{"compound": "Sr2B5O9(OH)·H2O", "space_group": "P1", "method": "an optimally tuned hybrid with spin-orbit coupling", "calculated band gap [eV]": 9.11}
{"compound": "monoclinic GeAs", "space_group": "C2/m", "method": "HSEsol", "calculated band gap [eV]": 0.96, "experiment": "band gap 0.8 eV (monoclinic layered, single crystal, 77 K, scanning tunnelling spectroscopy)"}
{"compound": "Mo2SeTe3", "space_group": "R3m, #160", "method": "r2SCAN+rVV10", "calculated band gap [eV]": 0.31}
{"compound": "N2O3", "space_group": "P-421m, #113", "method": "HSE06", "calculated band gap [eV]": 3.95}
{"compound": "Cu2Mo4O13", "space_group": "P-1", "method": "HSE06", "calculated band gap [eV]": 1.64}
{"compound": "CdO3Zr", "space_group": "Pnma, #62", "method": "DD-RSH-CAM with spin-orbit coupling", "calculated band gap [eV]": 5.02}
{"compound": "Mo2O7Zn", "space_group": "P21/c, #14", "method": "HSE06", "calculated band gap [eV]": 4.96}
{"compound": "Sn2PBr", "space_group": "R-3m", "method": "HSE06", "calculated band gap [eV]": 0.00}
{"compound": "Hg4InRb8Sn2Te16V", "space_group": "P-42m, #111", "method": "HSE06", "calculated band gap [eV]": 1.26}
{"compound": "Cd2Cu2GeS10Zn5", "space_group": "C2, #5", "method": "DD-r2SCANH with spin-orbit coupling", "calculated band gap [eV]": 2.34}
{"compound": "Ca2Ge7O16", "space_group": "P-4b2, #117", "method": "G0W0 with spin-orbit coupling", "calculated band gap [eV]": 5.99, "experiment": "optical gap 5.5 eV (powder, diffuse reflectance)"}
{"compound": "Bi3Na4O12Ta", "space_group": "R-3, #148", "method": "r²SCAN", "calculated band gap [eV]": 1.93}
{"compound": "Hf3CuBe5", "space_group": "Cmc21", "method": "r²SCAN", "calculated band gap [eV]": 0.00}
{"compound": "AsInTe2Zn2", "space_group": "Imm2, #44", "method": "r2SCAN+rVV10", "calculated band gap [eV]": 1.13}
{"compound": "HNTh", "space_group": "R-3m, #166", "method": "r2SCANh", "calculated band gap [eV]": 2.66}
{"compound": "PtS2", "space_group": "R-3m, #166", "method": "HSE06+D3", "calculated band gap [eV]": 1.44, "experiment": "PtS2 (P-3m1): band gap 0.95 eV (layer-type structure)"}
{"compound": "IrNi40Te32", "space_group": "Pm, #6", "method": "r²SCAN", "calculated band gap [eV]": 0.00}
{"compound": "Ba4BrSbTe2", "space_group": "I4/mmm, #139", "method": "HSE06", "calculated band gap [eV]": 1.15}
{"compound": "SeSiTe", "space_group": "Cc, #9", "method": "HSE06", "calculated band gap [eV]": 2.25}
{"compound": "Ba3PdV4(PO4)8", "space_group": "P1", "method": "HSE06", "calculated band gap [eV]": 2.57}
{"compound": "N3Sr2Ta", "space_group": "C2/c, #15", "method": "HSE06", "calculated band gap [eV]": 3.51}
{"compound": "NaLiSr4BiAsTe2", "space_group": "Pmmn", "method": "HSE06", "calculated band gap [eV]": 1.64}
{"compound": "Pr2S2Se", "space_group": "Pnma, #62", "method": "HSE06", "remark": "4f levels left out", "calculated band gap [eV]": 1.18}
{"compound": "I2TeZr2", "space_group": "P63/mmc, #194", "method": "HSE06", "calculated band gap [eV]": 0.00}